DFT results

Formula  Space group  Case  Functional  Remark  Result  experiment
SrCaHf3O8  Cm  -  SOGGA  -  mean electronic dielectric constant ε∞ 3.835; mean long-wavelength refractive index 1.958  -
Sr2AsCl  R-3m  +3% biaxial strain in the (0001) plane, other dimensions held  DFT-PBEsol  doubtful  mean electronic dielectric constant ε∞ 5.735; mean long-wavelength refractive index 2.395  -
tetragonal ordered AlP0.4As0.6  I-4m2, #119  under biaxial strain of +2% in the (110) plane  r2SCAN+D3(BJ)-ATM  -  mean electronic dielectric constant ε∞ 7.927; mean long-wavelength refractive index 2.816  -
tetragonal AgCd2AlSe4  I-4, #82  2 GPa  DFT (r2SCAN)  doubtful  mean electronic dielectric constant ε∞ 6.358; mean long-wavelength refractive index 2.522  -
SrZrPb2O7  C2  -  AM05  doubtful  mean electronic dielectric constant ε∞ 6.216; mean long-wavelength refractive index 2.493  -
delafossite CuAlO2  R-3m  -  DFT (LDA)  -  mean electronic dielectric constant ε∞ 5.710; mean long-wavelength refractive index 2.390; birefringence Δn (ne − no) -0.352  electronic permittivity 5.1 (single crystal, in the basal plane, fit to refractive-index dispersion from interference fringes)
orthorhombic CaS3 (calcium trisulfide)  Aea2, #41  under biaxial strain of -2.25% in the (001) plane  DFT-PBEsol  doubtful  mean electronic dielectric constant ε∞ 7.069; mean long-wavelength refractive index 2.659  -
orthorhombic ordered Rb0.5K0.5Sr0.25Ca0.75Sb  Fmm2, #42  -  SG4  -  mean electronic dielectric constant ε∞ 6.367; mean long-wavelength refractive index 2.523  -